DFT results

At the DFT (PBE) level, LuNaSSe (I41md) (+1% uniaxial strain along [110]) shows a lowest optical phonon at the zone centre (negative if imaginary) of 50.64 cm⁻¹, a mean electronic relative permittivity of 6.081 and a long-wavelength refractive index (mean over directions) of 2.466.

At the r2SCAN meta-GGA level, Na3NbSe4 (I-43m) shows a lowest optical phonon at the zone centre (negative if imaginary) of 61.45 cm⁻¹, a mean electronic relative permittivity of 5.598, a long-wavelength refractive index (mean over directions) of 2.366 and a birefringence (extraordinary less ordinary index) of 0.000.

According to PET-OMAD-S (machine-learned potential), Hf3WTi2N6 (C2/m) has a lowest optical phonon at the zone centre (negative if imaginary) of -92.60 cm⁻¹.

At the PET-OMat-S (machine-learned potential) level, Cu2AlSe2 (I4/mmm) shows a lowest optical phonon at the zone centre (negative if imaginary) of -93.00 cm⁻¹.

At the DFT (PBE) level, Cu3Sc2AlO6 (C2/m) shows a lowest optical phonon at the zone centre (negative if imaginary) of 59.00 cm⁻¹.

At the DFT (PBEsol) level, MgCd2ZnSe4 (P3m1) shows a lowest optical phonon at the zone centre (negative if imaginary) of 30.19 cm⁻¹.

Experiment gives unstrained TeO2 (P41212) a refractive index of 2.26 (at 633 nm). Experiment gives unstrained TeO2 (alpha, tetragonal paratellurite, P41212) an electronic permittivity of 5.38 (single crystal, along c, 300 K, FT-IR reflectance). At the DFT (PBEsol) level, α-TeO2 (P41212) (-3.6% uniaxial strain along [110]) shows a lowest optical phonon at the zone centre (negative if imaginary) of 53.15 cm⁻¹, a mean electronic relative permittivity of 6.268 and a long-wavelength refractive index (mean over directions) of 2.503.

In experiments on unstrained HfSiO4 (phase not stated), the electronic permittivity is 3.8. According to DFT (PBE), HfSiO4 (F-43m) (biaxial ε∥ = +1%, (001) plane) has a lowest optical phonon at the zone centre (negative if imaginary) of 65.13 cm⁻¹ and a mean electronic relative permittivity of 2.235.

At the DFT (PBEsol) level, YGaN2 (R-3m) (at the lattice parameters of ScGaN2) shows a lowest optical phonon at the zone centre (negative if imaginary) of 148.2 cm⁻¹, a mean electronic relative permittivity of 8.626, a long-wavelength refractive index (mean over directions) of 2.937 and a birefringence (extraordinary less ordinary index) of -0.025.

At the DFT-LDA level, GeSi11 (R3) shows a lowest optical phonon at the zone centre (negative if imaginary) of 88.10 cm⁻¹.

According to EAM (force field), MoCoNi2 (F-43m) has a lowest optical phonon at the zone centre (negative if imaginary) of 198.7 cm⁻¹.

According to rigid-ion Morse (force field), Ruddlesden-Popper Sr2TiO4 (I4/mmm) (at 15 GPa) has a lowest optical phonon at the zone centre (negative if imaginary) of 123.0 cm⁻¹.

At the DFT (PBEsol) level, CsKCl2 (Cmcm) (at the lattice parameters of CsAgCl2) shows a lowest optical phonon at the zone centre (negative if imaginary) of -26.37 cm⁻¹, a mean electronic relative permittivity of 2.830 and a long-wavelength refractive index (mean over directions) of 1.682.

At the Stillinger-Weber (force field) level, CdZnSe2 (R3m) shows a lowest optical phonon at the zone centre (negative if imaginary) of 73.69 cm⁻¹.

When NaN3 (R-3m) at ambient pressure is measured, the electronic permittivity is 2.2 and the refractive index is 1.38 (in the basal plane). According to DFT (PBEsol), alpha-NaN3 (under 3 GPa pressure) has a lowest optical phonon at the zone centre (negative if imaginary) of 159.0 cm⁻¹, a mean electronic relative permittivity of 2.577 and a long-wavelength refractive index (mean over directions) of 1.605.

According to r2SCAN meta-GGA, RuAsSb (Pmn2_1) has a lowest optical phonon at the zone centre (negative if imaginary) of 100.1 cm⁻¹.

At the PET-OMAD-S (machine-learned potential) level, δ-AuSn shows a lowest optical phonon at the zone centre (negative if imaginary) of 48.74 cm⁻¹.

At the PW91 level, t-ZrO2 shows a lowest optical phonon at the zone centre (negative if imaginary) of 78.53 cm⁻¹.

According to DFT (PBE), HfZrN2 (P-6m2) (+3.6% uniaxial strain along [0001]) has a lowest optical phonon at the zone centre (negative if imaginary) of 145.0 cm⁻¹.

At the vdW-DF-cx level, PdAs2 (I4/mmm) ((001) in-plane biaxial strain of +2.4%, no out-of-plane cell relaxation) shows a lowest optical phonon at the zone centre (negative if imaginary) of -46.47 cm⁻¹.

At the GFN1-xTB (tight binding) level, In3AlGa2N6 (P31m) shows a lowest optical phonon at the zone centre (negative if imaginary) of 80.91 cm⁻¹.

At the SevenNet-0 (machine-learned potential) level, Y4As3F3 (P2/m) shows a lowest optical phonon at the zone centre (negative if imaginary) of -27.37 cm⁻¹.

At the DFT (PBEsol) level, MgGeN2 (R3m) shows a lowest optical phonon at the zone centre (negative if imaginary) of 150.9 cm⁻¹.

According to PET-MAD-S 1.6 (machine-learned potential), ScAlN2 (P3m1) has a lowest optical phonon at the zone centre (negative if imaginary) of 111.4 cm⁻¹.